Computed values

Within vdW-DF-cx, BiI (space group F-43m) (remark: doubtful: it includes the strain energy of another functional's geometry) is found to have an energy relative to the C2/m (form 1) phase of 927.3 meV atom⁻¹.
Within LDA, H4NF (space group P63mc) (+1% biaxial strain in the (0001) plane, other dimensions held) is found to have an effective mass of electrons of 0.62 m0.
Within SCAN, AuFe (space group R-3m) is found to have a mean density of states in a window of roughly ±0.2 eV centred on EF of 0.778 states/eV per atom, a ⟨vF⟩ of 4.279 10⁵ m/s, an electron spin polarization in an energy window around EF of -65.10 % and a maximum local spin moment of 3.107 Bohr magnetons. In the lab, AuFe (P4/mmm) shows an ordered moment of 2.5 μB (film, for Fe).
Within PBE, an atomically thin sheet of Sc2Se2Te is found to have a lattice constant a of 3.950 angstrom, a nearest-neighbor distance averaged over all atoms of 2.754 angstrom, a vertical distance between the top and bottom atoms of 6.475 angstrom, a minimum first-shell distance around Sc of 2.629 angstrom and a distance from Sc to its farthest first-shell neighbor of 2.889 angstrom.